First-principles data

formula	symmetry	case	measured	functional	result
lead titanium oxide PbTiO4	Cmmm	+2.4% (001) biaxial strain	-	LDA	lattice constant a 6.901 Å; lattice constant b 6.924 Å; c lattice constant 3.081 Å; density 7.199 g/cc; nearest-neighbor distance averaged over all atoms 2.000 Å; smallest first-neighbour distance of titanium 1.971 Å
CaCu5-type ThNi5	-	+0.75% (0001) biaxial strain	unstrained ThNi5 (P6/mmm): a = 4.929, c = 3.999 Å (diffraction)	PBEsol	lattice constant a 4.907 Å; c lattice constant 3.914 Å; density 10.69 g/cc; nearest-neighbor distance averaged over all atoms 2.485 Å; smallest first-neighbour distance of thorium 2.833 Å; longest center-to-vertex distance in the Th coordination polyhedron 3.138 Å
indium gallium aluminum nitride In4Ga3AlN8	P-4	-	-	PBEsol	lattice constant a 4.729 Å; c lattice constant 9.416 Å; density 6.368 g/cc; nearest-neighbor distance averaged over all atoms 1.992 Å; smallest first-neighbour distance of indium 2.137 Å; longest center-to-vertex distance in the In coordination polyhedron 2.151 Å
Fe6CuSn4	R-3m	-	-	PBEsol	lattice constant a 5.298 Å; c lattice constant 20.28 Å; density 8.825 g/cc; nearest-neighbor distance averaged over all atoms 2.511 Å; smallest first-neighbour distance of iron 2.461 Å; longest center-to-vertex distance in the Fe coordination polyhedron 2.837 Å
indium aluminum antimonide In3Al5Sb8	Cm	+1% (010) biaxial strain	-	PBEsol	lattice constant a 29.40 Å; lattice constant b 4.429 Å; c lattice constant 7.762 Å; density 4.793 g/cc; nearest-neighbor distance averaged over all atoms 2.703 Å; smallest first-neighbour distance of antimony 2.664 Å
nickel chromate	Cmcm	+0.8% (001) biaxial strain	NiCrO4 (Cmcm): a = 5.482, b = 8.237, c = 6.147 Å (powder, X-ray diffraction, on the paper's own axes)	LDA	lattice constant a 5.427 Å; lattice constant b 7.927 Å; c lattice constant 5.891 Å; density 4.579 g/cc; nearest-neighbor distance averaged over all atoms 1.695 Å; smallest first-neighbour distance of nickel 1.878 Å
tungsten ruthenium oxide WRuO4	Cmmm	-2% (010) biaxial strain	-	PBE	lattice constant a 6.681 Å; lattice constant b 6.964 Å; c lattice constant 2.774 Å; density 8.979 g/cc; nearest-neighbor distance averaged over all atoms 1.955 Å; smallest first-neighbour distance of oxygen 1.905 Å
hafnium molybdenum nitride HfMoN2	P-6m2	-0.75% (0001) biaxial strain	-	PBEsol	lattice constant a 2.955 Å; c lattice constant 5.552 Å; density 11.96 g/cc; nearest-neighbor distance averaged over all atoms 2.174 Å; smallest first-neighbour distance of hafnium 2.254 Å; longest center-to-vertex distance in the Hf coordination polyhedron 2.254 Å
V4CN3	Pm-3m	at 7.5 GPa	-	PBEsol	lattice constant a 4.054 Å; density 6.424 g/cc; nearest-neighbor distance averaged over all atoms 2.027 Å; average nearest-neighbor distance at the 6-coordinate V site 2.027 Å
ruthenium cobalt nickel silicide RuCoNi2Si8	P4mm	-1% (001) biaxial strain	-	PBE	lattice constant a 3.797 Å; c lattice constant 11.26 Å; density 5.137 g/cc; nearest-neighbor distance averaged over all atoms 2.333 Å; smallest first-neighbour distance of silicon 2.290 Å; longest center-to-vertex distance in the Si coordination polyhedron 3.095 Å
GaAlNAs	P3m1	-0.8% (0001) biaxial strain	-	PBEsol	lattice constant a 3.492 Å; c lattice constant 6.013 Å; density 4.854 g/cc; nearest-neighbor distance averaged over all atoms 2.079 Å; smallest first-neighbour distance of gallium 1.970 Å; longest center-to-vertex distance in the Ga coordination polyhedron 1.970 Å
Fe4PbMn3O12	Immm	-	-	PBE+U	lattice constant a 7.557 Å; lattice constant b 7.560 Å; c lattice constant 7.584 Å
TiMoRu3Co3	P-4m2	-	-	PBEsol	lattice constant a 3.709 Å; c lattice constant 7.252 Å; density 10.38 g/cc; nearest-neighbor distance averaged over all atoms 2.577 Å
L12 MnNi3	-	-	a = 3.593 Å (L1_2)	PBE	lattice constant a 3.566 Å; density 8.461 g/cc; nearest-neighbor distance averaged over all atoms 2.521 Å; smallest first-neighbour distance of manganese 2.521 Å; longest center-to-vertex distance in the Mn coordination polyhedron 2.521 Å
SrCaSi	Pnma	-	a = 8.108, b = 4.944, c = 9.17 Å (diffraction, on the paper's own axes)	PBEsol	lattice constant a 7.979 Å; lattice constant b 4.891 Å; c lattice constant 9.017 Å; density 2.941 g/cc; nearest-neighbor distance averaged over all atoms 3.085 Å
Nb2PtPdSi2	Pmn21	+1% biaxial strain in the (001) plane	-	PBEsol	lattice constant a 3.822 Å; lattice constant b 6.462 Å; c lattice constant 7.316 Å; density 9.990 g/cc; nearest-neighbor distance averaged over all atoms 2.483 Å; smallest first-neighbour distance of niobium 2.655 Å
Hf4Sn2SiGeO16	P-4m2	-0.8% [110] uniaxial strain	-	r²SCAN	lattice constant a 6.681 Å; c lattice constant 6.465 Å; density 7.528 g/cc; nearest-neighbor distance averaged over all atoms 1.856 Å; smallest first-neighbour distance of germanium 1.756 Å; longest center-to-vertex distance in the Ge coordination polyhedron 1.756 Å
Mo4As3P	C2	-1% (100) biaxial strain	-	LDA	lattice constant a 4.662 Å; lattice constant b 11.23 Å; c lattice constant 4.588 Å; density 8.839 g/cc; nearest-neighbor distance averaged over all atoms 2.456 Å; smallest first-neighbour distance of molybdenum 2.439 Å
Sc2Nb2CN3	R-3m	-1% (0001) biaxial strain	-	PBEsol	lattice constant a 3.121 Å; c lattice constant 31.04 Å; density 6.275 g/cc; nearest-neighbor distance averaged over all atoms 2.192 Å; smallest first-neighbour distance of niobium 2.164 Å; longest center-to-vertex distance in the Nb coordination polyhedron 2.189 Å
Fe2GeO4	Fd-3m	-	a = 8.411 Å (spinel, normal spinel), density = 5.55 g/cm³ (spinel)	PBEsol	lattice constant a 8.344 Å; density 5.678 g/cc; nearest-neighbor distance averaged over all atoms 1.876 Å
tungsten molybdenum silicide W2MoSi6	C222	-1.5% [001] uniaxial strain	-	PBEsol	lattice constant a 4.599 Å; lattice constant b 7.975 Å; c lattice constant 6.498 Å; density 8.810 g/cc; nearest-neighbor distance averaged over all atoms 2.532 Å; smallest first-neighbour distance of silicon 2.525 Å
Hf3P2S3	P-62m	-	-	PBEsol	lattice constant a 7.023 Å; c lattice constant 3.499 Å; density 7.707 g/cc; nearest-neighbor distance averaged over all atoms 2.537 Å; smallest first-neighbour distance of phosphorus 2.767 Å; longest center-to-vertex distance in the P coordination polyhedron 2.767 Å
Ge7Si3	R3m	-0.8% (10-10) biaxial strain	-	PBE	lattice constant a 4.016 Å; c lattice constant 48.67 Å; density 4.369 g/cc; nearest-neighbor distance averaged over all atoms 2.422 Å; smallest first-neighbour distance of silicon 2.352 Å; longest center-to-vertex distance in the Si coordination polyhedron 2.446 Å
TaNbCN	P3m1	+0.5% [1-100] uniaxial strain	-	PBE	lattice constant a 3.016 Å; c lattice constant 5.746 Å; density 11.04 g/cc; nearest-neighbor distance averaged over all atoms 2.247 Å; smallest first-neighbour distance of carbon 2.241 Å; longest center-to-vertex distance in the C coordination polyhedron 2.249 Å